First-principles data

crystal  symmetry  case  functional  remark  result  experimental value
HgSbS3  P-1  -  MACE-MPA-0+D3(BJ) (machine-learned potential)  -  ΔH_f -0.08 eV/atom  -
PtNiAl3  P3m1  -  r2SCAN+rVV10  -  B_0 157 GPa  -
LaCo3NiZn  P-6m2  -  GGA-PBEsol  -  magnetic moment per atom 0.61 μB per atom  -
TiSnSi8C10  Pm  -  GGA-PBE  -  electron band mass 0.43 m0  -
Zr2GeSiO8  P-4m2  Sb substituting for Zr, 1 in 4  GGA-PBEsol  -  cell parameter along the c axis 7.957 Å; average of the 4 shortest interatomic distances from the doping site 1.962 Å; change in average atomic volume -4.215 %  -
calcium carbide-II  -  -  PET-MAD-S 1.6+D3(BJ) (machine-learned potential)  -  volume 16.1 Å³/atom  CaC2 (P-1): volume = 16.32 Å³/atom (diffraction)
ordered Cd0.5Zn0.5Se  R3m  substitutional Hg impurity at the Zn site (HgZn), 1/7 substitution  HSE06@PBE  -  calculated widest DOS gap near the Fermi level E_F 1.533 eV; calculated electronic gap between occupied and empty levels 1.533 eV  undoped Cd0.5Zn0.5Se (alloy, F-43m): band gap = 2.1 eV (experimental value quoted from Adachi's 2009 compilation)
Ba2SrTi3O9  P-3m1  -  TPSS  doubtful: it includes the strain energy of another functional's geometry  ΔH_f -3.16 eV/atom  -
CoNiGeSi  P21/m  (010) surface, 8.1 Å film  RPBE  -  WF 4.26 eV  -
B1 magnesium oxide  -  (001) surface, 4.2 Å slab  DFT-LDA  -  calculated smallest direct gap 3.481 eV  bulk MgO (magnesia, Fm-3m): band gap = 7.8 eV
Ta3CN2  Cm  substitutional P impurity at the N site (PN) (site 1 of 2), 1/12 substitution  SevenNet-l3i5 (machine-learned potential)  -  substitution energy 2.69 eV  -
TiTa2Si6  C222  (001) surface, 19.7 Å slab  vdW-DF2  -  density of electronic states g(E) within roughly 0.2 eV on either side of the Fermi level 0.495 states/eV per atom  -